Calculated properties

monoclinic Al1 Mo6 Ti2 (space group C2/m) by LDA (remark: doubtful: it includes the strain energy of another functional's geometry) -> formation enthalpy -0.12 eV/atom
orthorhombic As2 S1 Ti5 (space group Pbam), phosphorus substituting for sulfur, 1 of 4 replaced by r2SCAN -> energy of substitution 0.26 eV
CsScS2 (space group R3m), neutral S vacancy (site 2 of 2), 28-atom cell by r2SCAN+rVV10 (remark: doubtful: the moment doesn't fit the electron count, so bands are partly filled on this k-mesh) -> total magnetic moment per cell 1.069 μ_B, largest atomic spin magnetic moment 0.079 μ_B
Nb2WMo (space group Fm-3m), (110) surface, 6.8 Å film by BEEF-vdW -> work function φ 4.79 eV
hexagonal Hf5 Ir3 (space group P6₃/mcm), scandium substituting for hafnium (8-fold site), 1 of 20 replaced by HSE06 -> energy of substitution -0.12 eV
orthorhombic Mo1 Ni2 (space group Cmcm) by PBEsol -> density of states N(E) averaged over approximately E_F ± 0.2 eV 0.563 states/eV per atom, Hill shear modulus 95.93 GPa, isotropic Young's modulus in the Voigt–Reuss–Hill (VRH) scheme 256.4 GPa, VRH Poisson's ratio 0.337, longitudinal wave speed c_L in a polycrystal 6.258 km/s, polycrystalline transverse sound velocity 3.106 km/s
CaY2O4 (space group Cmcm), V substituting for Y, 1 in 8 by SOGGA -> total magnetic moment per cell 1.999 μ_B, largest atomic spin magnetic moment 1.737 μ_B
rhombohedral Mo3 N2 (space group R3̄m) by SevenNet-0 (machine-learned potential) -> Hill shear modulus 90.67 GPa, isotropic Young's modulus in the Voigt–Reuss–Hill (VRH) scheme 249.8 GPa, elastic stiffness coefficient c11 458.5 GPa, elastic stiffness coefficient c12 287.1 GPa, elastic stiffness coefficient c13 236.2 GPa, elastic stiffness coefficient c33 637.7 GPa
cubic Ba3 Ge1 O5 (space group P4̄3m), sodium substituting for barium, 1 of 12 replaced by HSE06 (remark: doubtful: it includes the strain energy of another functional's geometry) -> energy of substitution 4.43 eV
tetragonal Be1 Si1 Te4 Tl2 (space group I4̄2m) by HISS+SOC -> calculated bandgap 0.69 eV
tetragonal Al5 Cu4 Rh1 (space group P4/m), (101) surface plane, film thickness 10.9 Å by optPBE-vdW -> density of states N(E) averaged over approximately E_F ± 0.2 eV 0.321 states/eV per atom
cubic Cl6 Cs1 V1 (space group F4̄3m), (110) surface plane, film thickness 17.7 Å by HSE06 -> average nearest-neighbor distance 2.411 Å, film thickness (nucleus to nucleus) 17.93 Å, minimum atomic pair distance r_min 2.203 Å
rhombohedral In2 O5 Zn2 (space group R3m) by PBEsol+D3 -> average electron effective mass 0.14 m_e
Ru2PtAl3 (space group P4/mmm), (101) surface, 8.6 Å film by r2SCAN+SOC (remark: doubtful: it includes the strain energy of another functional's geometry) -> surface energy per unit area 2.59 J m⁻²
monoclinic As1 Sc3 Te2 (space group C2/c) by r2SCAN -> unit-cell parameter a 7.125 Å, b 12.17 Å, c-axis lattice parameter 7.013 Å
AlN (space group Fm-3m) by SevenNet-0 (machine-learned potential) -> average volume per atom 8.4 Å3/atom [expt.: AlN (P63mc): volume 10.43 Å³/atom (diffraction)]
cubic Ba1 Ga1 Pt1 (space group P2₁3), (001) surface plane, film thickness 6.8 Å by TM -> work function φ 2.83 eV
ScCoP (space group Pnma), (010) surface, 9.3 Å film by r2SCAN -> surface energy per unit area 2.16 J m⁻²
Sr3Au2Sn2Pb2 (space group Cm) by PBEsol -> average volume per atom 28.7 Å3/atom
Hf2ZrN (space group Cmmm) by r2SCAN+SOC -> density of states N(E) averaged over approximately E_F ± 0.4 eV 0.494 states/eV per atom
Cs4OBr2 (space group I4/mmm) by TPSS (remark: doubtful: it includes the strain energy of another functional's geometry) -> formation enthalpy -1.51 eV/atom
stannite-type Cu₂HgSnSe₄ by HSE06 -> calculated bandgap 0.32 eV [expt.: band gap 0.17 eV (tetragonal)]
rhombohedral C3 Nb3 Ti1 (space group R3m), neutral missing titanium atom, supercell size: 28 atoms by r2SCAN+SOC -> density of states N(E) averaged over approximately E_F ± 0.4 eV 0.463 states/eV per atom
orthorhombic Pd4 Pt5 (space group Immm) by MACE-MPA-0 (machine-learned potential) -> lowest optical-branch frequency at the BZ center (negative for an imaginary mode) 65.64 cm⁻¹